compound	space group	method	remark	result	measured
HgTe	F-43m	r2SCAN+rVV10	may be too low, without LO-TO splitting	ω<sub>max</sub> 144 1/cm	-
orthorhombic ZrCuSi	Pnma	r2SCAN	-	ω<sub>max</sub> 382 1/cm; average phonon frequency 217 1/cm; Debye temperature from the first moment of the phonon density of states 417 K; widest phononic band gap 63 1/cm; E<sub>ZPE</sub> 40.4 meV per atom; c<sub>V</sub>(298 K) 0.369 J/(g K)	-
triclinic Sr<sub>4</sub>CoMn<sub>2</sub>O<sub>9</sub>	P1	r2SCAN+U	-	ω<sub>max</sub> 721 1/cm; maximum longitudinal phonon frequency at the Gamma point 719 1/cm; average phonon frequency 316 1/cm; Debye temperature from the first moment of the phonon density of states 606 K; widest phononic band gap 0 1/cm; E<sub>ZPE</sub> 58.7 meV per atom	-
orthorhombic chromium sulfide bromide (CrSBr)	Pmmn	r2SCAN+rVV10	-	ω<sub>max</sub> 369 1/cm; average phonon frequency 212 1/cm; Debye temperature from the first moment of the phonon density of states 407 K; widest phononic band gap 28 1/cm; E<sub>ZPE</sub> 39.5 meV per atom; c<sub>V</sub>(298 K) 0.412 J/(g K)	Debye temperature = 245 K (single crystal, calorimetric, T^3 term of specific heat)
monoclinic BiAsO<sub>3</sub>	P2<sub>1</sub>/c	r2SCAN+rVV10	-	ω<sub>max</sub> 752 1/cm; maximum longitudinal phonon frequency at the Gamma point 752 1/cm; average phonon frequency 314 1/cm; Debye temperature from the first moment of the phonon density of states 602 K; widest phononic band gap 47 1/cm; E<sub>ZPE</sub> 58.4 meV per atom	-
cubic HfFeRuSn	F-43m	r2SCAN	may be too low, without LO-TO splitting	ω<sub>max</sub> 235 1/cm	-
orthorhombic K<sub>3</sub>InP<sub>2</sub>	Ibam	r2SCAN+rVV10	-	ω<sub>max</sub> 286 1/cm; maximum longitudinal phonon frequency at the Gamma point 286 1/cm; average phonon frequency 141 1/cm; Debye temperature from the first moment of the phonon density of states 271 K; widest phononic band gap 8 1/cm; E<sub>ZPE</sub> 26.3 meV per atom	-
hexagonal Tl<sub>3</sub>Ga<sub>9</sub>O<sub>2</sub>S<sub>13</sub>	P-6	r2SCAN	-	ω<sub>max</sub> 630 1/cm; maximum longitudinal phonon frequency at the Gamma point 630 1/cm; average phonon frequency 221 1/cm; Debye temperature from the first moment of the phonon density of states 424 K; widest phononic band gap 189 1/cm; E<sub>ZPE</sub> 41.1 meV per atom	-
triclinic Gd<sub>3</sub>AuO<sub>6</sub>	P-1	r2SCAN	-	ω<sub>max</sub> 658 1/cm; maximum longitudinal phonon frequency at the Gamma point 657 1/cm; average phonon frequency 302 1/cm; Debye temperature from the first moment of the phonon density of states 580 K; widest phononic band gap 0 1/cm; E<sub>ZPE</sub> 56.2 meV per atom	-
trigonal ZnMnS<sub>2</sub>	P3m1	r2SCAN	-	ω<sub>max</sub> 344 1/cm; average phonon frequency 207 1/cm; Debye temperature from the first moment of the phonon density of states 397 K; widest phononic band gap 58 1/cm; E<sub>ZPE</sub> 38.5 meV per atom; c<sub>V</sub>(298 K) 0.490 J/(g K)	-
Cu2AuAsSe4	I-42m	r2SCAN	may be too low, without LO-TO splitting	ω<sub>max</sub> 233 1/cm	-
hexagonal GdNHBr	P6<sub>3</sub>mc	r2SCAN+rVV10	-	ω<sub>max</sub> 3396 1/cm; average phonon frequency 545 1/cm; Debye temperature from the first moment of the phonon density of states 1046 K; widest phononic band gap 2712 1/cm; E<sub>ZPE</sub> 101.4 meV per atom; c<sub>V</sub>(298 K) 0.297 J/(g K)	-
LaPtCrO6	P-31c	r2SCAN	has imaginary modes; may be too low, without LO-TO splitting	ω<sub>max</sub> 684 1/cm	-
cubic PaPt<sub>5</sub>	F-43m	r2SCAN	-	ω<sub>max</sub> 273 1/cm; average phonon frequency 108 1/cm; Debye temperature from the first moment of the phonon density of states 207 K; widest phononic band gap 23 1/cm; E<sub>ZPE</sub> 20.1 meV per atom; c<sub>V</sub>(298 K) 0.120 J/(g K)	-
monoclinic SmZrF<sub>7</sub>	P2<sub>1</sub>	r2SCAN	-	ω<sub>max</sub> 636 1/cm; maximum longitudinal phonon frequency at the Gamma point 635 1/cm; average phonon frequency 257 1/cm; Debye temperature from the first moment of the phonon density of states 492 K; widest phononic band gap 111 1/cm; E<sub>ZPE</sub> 47.7 meV per atom	-
trigonal BaSr<sub>2</sub>Bi<sub>2</sub>	P-3m1	r2SCAN+rVV10	-	ω<sub>max</sub> 138 1/cm; maximum longitudinal phonon frequency at the Gamma point 135 1/cm; average phonon frequency 80 1/cm; Debye temperature from the first moment of the phonon density of states 153 K; widest phononic band gap 0 1/cm; E<sub>ZPE</sub> 14.8 meV per atom	-
monoclinic ordered CuAlTe<sub>0.5</sub>S<sub>1.5</sub>	C2	r2SCAN	-	ω<sub>max</sub> 468 1/cm; maximum longitudinal phonon frequency at the Gamma point 468 1/cm; average phonon frequency 223 1/cm; Debye temperature from the first moment of the phonon density of states 428 K; widest phononic band gap 47 1/cm; E<sub>ZPE</sub> 41.5 meV per atom	-
rhombohedral SrPd<sub>4</sub>O<sub>8</sub>	R-3m	r2SCAN	may be too low, without LO-TO splitting	ω<sub>max</sub> 594 1/cm	-
tetragonal CrRhGeO<sub>6</sub>	P4<sub>2</sub>nm	r2SCAN+U	may be too low, without LO-TO splitting	ω<sub>max</sub> 783 1/cm	-
tetragonal arsenic pentoxide	-	r2SCAN	-	ω<sub>max</sub> 971 1/cm; average phonon frequency 452 1/cm; Debye temperature from the first moment of the phonon density of states 868 K; widest phononic band gap 59 1/cm; E<sub>ZPE</sub> 84.1 meV per atom; c<sub>V</sub>(298 K) 0.514 J/(g K)	As2O5 (P212121): Debye temperature = 240 K (measured at about half the Debye temperature)
Ca(VO)2(PO4)2	Fdd2	r2SCAN+U	-	ω<sub>max</sub> 1150 1/cm; maximum longitudinal phonon frequency at the Gamma point 1141 1/cm; average phonon frequency 479 1/cm; Debye temperature from the first moment of the phonon density of states 920 K; widest phononic band gap 150 1/cm; E<sub>ZPE</sub> 89.2 meV per atom	-
trigonal sodium hexafluorotitanate (Na<sub>2</sub>TiF<sub>6</sub>)	P321	r2SCAN	-	ω<sub>max</sub> 679 1/cm; maximum longitudinal phonon frequency at the Gamma point 679 1/cm; average phonon frequency 276 1/cm; Debye temperature from the first moment of the phonon density of states 529 K; widest phononic band gap 106 1/cm; E<sub>ZPE</sub> 51.3 meV per atom	-
tetragonal bismuth aluminum sulfide BiAl2S4	P4/nnc, no. 126	r2SCAN	-	ω<sub>max</sub> 528 1/cm; average phonon frequency 246 1/cm; Debye temperature from the first moment of the phonon density of states 472 K; widest phononic band gap 40 1/cm; E<sub>ZPE</sub> 45.7 meV per atom; c<sub>V</sub>(298 K) 0.387 J/(g K)	-
monoclinic AgGaSeS	Cc	r2SCAN	-	ω<sub>max</sub> 373 1/cm; maximum longitudinal phonon frequency at the Gamma point 373 1/cm; average phonon frequency 165 1/cm; Debye temperature from the first moment of the phonon density of states 317 K; widest phononic band gap 32 1/cm; E<sub>ZPE</sub> 30.8 meV per atom	-
orthorhombic Ba<sub>3</sub>MgSi<sub>2</sub>	Ibam	r2SCAN	may be too low, without LO-TO splitting	ω<sub>max</sub> 261 1/cm	-
monoclinic LaAuO<sub>3</sub>	P2<sub>1</sub>/m	r2SCAN	-	ω<sub>max</sub> 666 1/cm; maximum longitudinal phonon frequency at the Gamma point 666 1/cm; average phonon frequency 308 1/cm; Debye temperature from the first moment of the phonon density of states 592 K; widest phononic band gap 16 1/cm; E<sub>ZPE</sub> 57.4 meV per atom	-
Cd2P3Cl	C2/c	r2SCAN	-	ω<sub>max</sub> 470 1/cm; average phonon frequency 208 1/cm; Debye temperature from the first moment of the phonon density of states 400 K; widest phononic band gap 77 1/cm; E<sub>ZPE</sub> 38.8 meV per atom; c<sub>V</sub>(298 K) 0.379 J/(g K)	-
orthorhombic Ba<sub>4</sub>Gd<sub>2</sub>Cd<sub>3</sub>S<sub>10</sub>	Cmc2<sub>1</sub>	r2SCAN+rVV10	-	ω<sub>max</sub> 340 1/cm; maximum longitudinal phonon frequency at the Gamma point 329 1/cm; average phonon frequency 158 1/cm; Debye temperature from the first moment of the phonon density of states 303 K; widest phononic band gap 13 1/cm; E<sub>ZPE</sub> 29.4 meV per atom	-
orthorhombic Cs<sub>2</sub>PdSb<sub>2</sub>	Cmcm	r2SCAN+rVV10	-	ω<sub>max</sub> 228 1/cm; maximum longitudinal phonon frequency at the Gamma point 228 1/cm; average phonon frequency 84 1/cm; Debye temperature from the first moment of the phonon density of states 160 K; widest phononic band gap 15 1/cm; E<sub>ZPE</sub> 15.5 meV per atom	-
tetragonal Sr<sub>2</sub>SbH	P4/nmm	r2SCAN+rVV10	-	ω<sub>max</sub> 992 1/cm; maximum longitudinal phonon frequency at the Gamma point 992 1/cm; average phonon frequency 288 1/cm; Debye temperature from the first moment of the phonon density of states 553 K; widest phononic band gap 589 1/cm; E<sub>ZPE</sub> 53.6 meV per atom	-
PbNiF6	R-3	r2SCAN+U	-	ω<sub>max</sub> 565 1/cm; maximum longitudinal phonon frequency at the Gamma point 565 1/cm; average phonon frequency 264 1/cm; Debye temperature from the first moment of the phonon density of states 506 K; widest phononic band gap 61 1/cm; E<sub>ZPE</sub> 49.0 meV per atom	-
WMoTeSe3	P-6m2	r2SCAN+rVV10	-	ω<sub>max</sub> 350 1/cm; maximum longitudinal phonon frequency at the Gamma point 350 1/cm; average phonon frequency 185 1/cm; Debye temperature from the first moment of the phonon density of states 354 K; widest phononic band gap 0 1/cm; E<sub>ZPE</sub> 34.3 meV per atom	-